DFT results

At the HSE level, Cs$_3$NbSe$_3$Te (R3m, No. 160) shows a mean atomic volume of 43.2 Å³ per atom.

Measurements on FeGa2S4 (P-3m1) find a volume of 19.91 Å³/atom (diffraction). At the BEEF-vdW level, FeGa$_2$S$_4$ (C2/m, No. 12) shows a mean atomic volume of 19.9 Å³ per atom.